We ran PBE on TlBiTe2 in R-3m and found that its volume is 36.3 Å^3/atom. We ran revPBE+D3 on stannite Cu2CdSnSe4 and found that its volume is 23.9 Å^3/atom. Experiment gives Cu2CdSnSe4 (I-42m) a volume of 24.26 Å³/atom (diffraction). We ran vdW-DF-cx on eta-carbide-type Ti4Ni2O and found that its volume is 12.6 Å^3/atom. In the lab, Ti4Ni2O (Fd-3m) shows a volume of 12.98 Å³/atom (diffraction). We ran PBE0 on NbBr5 in P-1 and found that its volume is 40.1 Å^3/atom. As measured, NbBr5 (P-1) has a volume of 30.28 Å³/atom (215 K, diffraction). When MoPt in Pmma is calculated with revPBE+D3, the volume is 14.7 Å^3/atom. We ran revTPSS on Cs2CdGe3S8 in P2_12_12_1 and found that its volume is 31.3 Å^3/atom. Measurements on Cs2CdGe3S8 (P212121) find a volume of 28.32 Å³/atom (293 K, diffraction). We ran RPBE on UAs2 in P4/nmm and found that its volume is 21.7 Å^3/atom. In experiments on it, the volume is 21.15 Å³/atom (diffraction). We ran PBE+D3 on cubic Laves phase ScIr2 and found that its volume is 16.4 Å^3/atom. In the lab, ScIr2 (Fd-3m) shows a volume of 16.53 Å³/atom (diffraction). We ran optB86b-vdW on Cd2SiO4 in Fddd and found that its volume is 12.6 Å^3/atom. When cubic CdSe in F-43m is calculated with PBE0, the volume is 28.9 Å^3/atom. Experiment gives CdSe (P63mc) a volume of 28.05 Å³/atom (diffraction). We ran BLYP on Na2W2O7 in Cmce and found that its volume is 15.5 Å^3/atom. Experimentally, Na2W2O7 (Cmce) has a volume of 14.36 Å³/atom (diffraction). When rock-salt ThC in Fm-3m is calculated with PBEsol, the volume is 18.6 Å^3/atom. When cubic double perovskite Ba2ZnWO6 is calculated with HSE06+D3, the volume is 13.0 Å^3/atom. Measurements on it find a volume of 13.37 Å³/atom (diffraction). When spinel CdCr2O4 in Fd-3m is calculated with revTPSS, the volume is 11.5 Å^3/atom. Experiment gives it a volume of 11.34 Å³/atom (diffraction). We ran r2SCAN on B1 KF and found that its volume is 18.8 Å^3/atom. Measurements on it find a volume of 19.11 Å³/atom (diffraction). When Sr5Nb4O15 in P-3c1 is calculated with revPBE, the volume is 14.0 Å^3/atom. When it is measured, the volume is 13.30 Å³/atom (293 K, diffraction). When Ag3VO4 in C2/c is calculated with MS2, the volume is 14.2 Å^3/atom. As measured, it has a volume of 14.55 Å³/atom (153 K, diffraction). When pyrite-type NiSe2 in Pa-3 is calculated with revPBE+D3 (remark: D3 may have made this false), the volume is 16.4 Å^3/atom. In experiments on it, the volume is 17.65 Å³/atom (diffraction). When Li2GeO3 in Cmc21 is calculated with PBE, the volume is 11.0 Å^3/atom. Experiment gives Li2GeO3 (Cmc21) a volume of 10.66 Å³/atom (diffraction). We ran r²SCAN0 on Na2In2SiS6 in Cc and found that its volume is 25.0 Å^3/atom. Measurements on it find a volume of 24.43 Å³/atom (293 K, diffraction). When TbB2 in P6/mmm is calculated with LDA, the volume is 11.7 Å^3/atom. In the lab, it shows a volume of 12.20 Å³/atom (diffraction). We ran PET-OMATPES (a learned potential that was trained on r²SCAN), at its own relaxed structure and not DFT's on FeB-type MnB in Pnma and found that its volume is 8.3 Å^3/atom. As measured, it has a volume of 8.58 Å³/atom (diffraction). We ran vdW-DF-cx on TlCr5Se8 in C2/m and found that its volume is 19.9 Å^3/atom. Measurements on TlCr5Se8 (C2/m) find a volume of 20.76 Å³/atom (diffraction). We ran SCAN on Na3WO4Cl in P4/nmm and found that its volume is 16.1 Å^3/atom. When it is measured, the volume is 16.83 Å³/atom (293 K, diffraction). When CaTa4O11 in P6_322 is calculated with LDA, the volume is 12.5 Å^3/atom. As measured, CaTa4O11 (P6322) has a volume of 12.84 Å³/atom (diffraction). We ran r²SCAN+rVV10 on B2 ScIr in Pm-3m and found that its volume is 16.4 Å^3/atom. In the lab, it shows a volume of 16.48 Å³/atom (diffraction). When wolframite NiWO4 is calculated with LAK, the volume is 10.9 Å^3/atom. When NiWO4 (P2/c) is measured, the volume is 10.65 Å³/atom (diffraction). We ran PBE on CsCl-type RuGa and found that its volume is 13.9 Å^3/atom. In experiments on it, the volume is 13.64 Å³/atom (diffraction). When CsGeI3 in R3m is calculated with vdW-DF-cx, the volume is 41.0 Å^3/atom. Experimentally, CsGeI3 (R3m) has a volume of 42.79 Å³/atom (293 K, diffraction). We ran r²SCANh on alpha-Zr in P6_3/mmc and found that its volume is 23.6 Å^3/atom. In the lab, Zr (P63/mmc) shows a volume of 23.28 Å³/atom (diffraction). When HoN in Fm-3m is calculated with PBE, the volume is 14.5 Å^3/atom. Measurements on it find a volume of 14.44 Å³/atom (diffraction). When Na2Ti6O13 in C2/m is calculated with PBE+D3, the volume is 12.2 Å^3/atom. In experiments on it, the volume is 12.20 Å³/atom (diffraction).